Calculated properties

Formula & Symmetry & Case & Theory & Remark & Result & measured \\
\hline
VTe2 & P-3m1, No. 164 & - & HSE12 & - & calculated E_g 0.00 eV & - \\
AgZr3 & I4/mmm & on the lattice of MgZr3 & HSE06 & - & calculated E_g 0.00 eV & - \\
CsScS2 & P63/mmc, No. 194 & - & PBEsol & - & bulk modulus B 51 GPa & - \\
LaTeF & P4/nmm, No. 129 & - & LDA & - & Debye temperature Θ_D from the average sound velocity 285.1 K & - \\
L10 CoPt & - & - & mBEEF & - & V/N 13.0 Å³ per atom & volume = 13.34 Å³/atom (diffraction) \\
YPd2P2 & P4/mmm, No. 123 & - & HSE06 & - & calculated E_g 0.00 eV & - \\
hexagonal Mn3Ge & P63/mmc & +2.4% biaxial strain in the (0001) plane & LDA (VWN) & - & total magnetic moment per atom 2.25 μ_B/atom & unstrained Mn3Ge (D0_22, I4/mmm): saturation moment per atom = 0.23 μB (298 K, composition Mn3.4Ge) \\
RbLiCd3O4 & Cm, No. 8 & - & PBEsol & - & Debye temperature Θ_D from the average sound velocity 283.1 K & - \\
Ga2B3P5 & Imm2 & - & r2SCAN & - & reciprocal of the direction-averaged inverse hole effective mass 0.350 m0 & - \\
Sc2CSe & P63/mmc, No. 194 & lattice fixed to that of Y2CSe & HSE12s & - & calculated E_g^dir 1.675 eV & - \\
V3Te2 & I4/mmm, No. 139 & - & HSE06+D3(BJ) & - & calculated E_g 0.00 eV & - \\
IrAu2 & I4/mmm, No. 139 & - & PBEsol & - & calculated E_g 0.00 eV & - \\
Cs2LiAlCl6 & Fm-3m, No. 225 & +2.25% (111) biaxial strain & r2SCAN & without LO-TO splitting & highest optical phonon frequency at Γ 323 1/cm & - \\
Ta2WMoC4 & Pmm2 & - & MACE-MPA-0 (machine-learned potential) & - & min. optical phonon freq. at Γ (imag. as negative) 77.59 1/cm & - \\
CaZn4S5 & I-4m2, No. 119 & - & r2SCAN & - & V/N 21.5 Å³ per atom & - \\
ScPb & P21/m, No. 11 & - & r2SCAN+SOC & - & V/N 25.0 Å³ per atom & - \\
SiTeS & I212121 & - & PBEsol & - & effective mass of electrons 0.40 m0 & - \\
ordered HgSe0.5S0.5 & Cmmm, No. 65 & - & mBEEF & - & V/N 29.3 Å³ per atom & - \\
zinc-blende GaSb & F-43m & +3% biaxial strain in the (110) plane & r2SCAN & - & min. optical phonon freq. at Γ (imag. as negative) 204.1 1/cm; isotropic average of the lattice thermal conductivity tensor at room temperature 26.91 W/(m K); mean κ_lat of the monoisotopic crystal at room temperature 27.52 W/(m K) & unstrained GaSb (zincblende, F-43m): thermal conductivity = 35 W/(m K) (300 K) \\
ordered HgGeP1.5Sb0.5 & C2, No. 5 & lattice fixed to that of Hg2Ge2P3As & HSE06 & - & calculated E_g^dir 0.601 eV & - \\
CaMgSeS & Amm2, No. 38 & - & rSCAN & - & V/N 23.8 Å³ per atom & - \\
Ba2AuSb & P4/mmm, No. 123 & - & PBEsol & - & Debye temperature Θ_D from the average sound velocity 165.2 K & - \\
MoPt3 & Pmmn, No. 59 & +1.6% (100) biaxial strain & HSE06 & - & calculated E_g 0.00 eV & - \\
Na3O4F & I4/mmm, No. 139 & - & HSEsol & - & min. optical phonon freq. at Γ (imag. as negative) -83.12 1/cm & - \\
Ni3In2Bi & P-6m2, No. 187 & - & r2SCAN & - & calculated E_g 0.00 eV & - \\
RbLi2Sb & R-3m, No. 166 & - & PBEsol & doubtful & isotropic average of the lattice thermal conductivity tensor at room temperature 1.359 W/(m K); c-axis phonon thermal conductivity κ_ph at room temperature 0.493 W/(m K) & - \\
HfTeS4 & C2/m, No. 12 & - & HSE06+D3 & without LO-TO splitting & highest optical phonon frequency at Γ 330 1/cm & - \\
BaSrLa2F10 & C2 & - & SevenNet-l3i5 (machine-learned potential) & doubtful: the cell and its end members may not have kept one structure & BaLaF5–SrLaF5 mixing energy (C2/c endmembers as reference) 2.654 meV/atom & - \\
ordered Si0.5Ge0.25Sn0.25 & Fmm2, No. 42 & pressure: 1 GPa & ωB97X & - & calculated E_g^dir 4.958 eV & - \\
YRuGa & P-6m2, No. 187 & - & HSE06 & doubtful: it includes the strain energy of another functional's geometry & formation energy per atom -0.55 eV per atom & - \\
diamond-cubic Ge & - & - & PBEsol & - & isotropic average of the lattice thermal conductivity tensor at room temperature 51.71 W/(m K); mean κ_lat of the monoisotopic crystal at room temperature 57.41 W/(m K) & thermal conductivity = 0.58 W/(cm K) (300 K, intrinsic) \\
Cd4Hg2STe5 & P3m1, No. 156 & +1% (0001) biaxial strain & Stillinger-Weber (force field) & without LO-TO splitting & highest optical phonon frequency at Γ 303 1/cm & - \\